Computed values

* ThCu2As2 (P-3m1): r²SCAN ρ_calc 8.55 g cm⁻³, ΔE vs. competing phases 18 meV atom⁻¹, cohesive energy 4.64 eV per atom
* LuNiAg (Cmcm): r²SCAN magnetization M 0.00 Bohr magnetons per atom
* RuTeS (P2_1/c): r2SCAN+rVV10 magnetization M 0.00 Bohr magnetons per atom
* Cs3Cu2AlSn2S8 (P422): HSE atomic volume 30.7 A^3/atom
* cubic SnSe (P2_13), (110) surface plane: r2SCAN+rVV10 IP 5.02 eV; vs expt.: SnSe (orthorhombic (GeS-type, Pnma)): ionisation energy 4.92 eV ((100) face, XPS secondary cut-off)
* Ru2TiAl (Pmma): OFR2 ρ_calc 8.38 g cm⁻³, D(EF) 0.59 per eV per atom
* Sc2RuAl (Fm-3m), (331) surface: r²SCAN surface energy 1.63 J/m^2
* Ag2BeSiSe2S2 (P1): r2SCAN+rVV10 atomic volume 20.4 A^3/atom
* Nb5Te (Cmmm): r²SCAN ρ_calc 8.86 g cm⁻³, ΔE vs. competing phases 75 meV atom⁻¹, cohesive energy 5.84 eV per atom, D(EF) 0.62 per eV per atom
* Bi2Mn(TeO6)(SeO4)2 (P-31c): r2SCAN+rVV10 G 28 GPa, Young's modulus E 69 GPa
* CsY3Hf2O9 (R-3m): r2SCAN+rVV10 B0 127 GPa
* Li2HgSiTe2S2 (C2): derived from HSE06, and from the study of doping limits (r2SCAN, against HSE06's band edges) energy difference between the n-type and p-type doping limits 0.47 eV
* K7NaSn8O12 (R3): HSE magnetization M 0.00 Bohr magnetons per atom
* Sr32Se31 (Pm-3m): r²SCAN E_form -2.33 eV per atom
* Cs3Sr2F7 (I4/mmm): r2SCAN+rVV10 ρ_calc 4.36 g cm⁻³, ΔE vs. competing phases 25 meV atom⁻¹, cohesive energy 4.61 eV per atom
* AlIrTa2O8 (P-42_1m), (100) surface plane: r²SCAN surface energy 1.53 J/m^2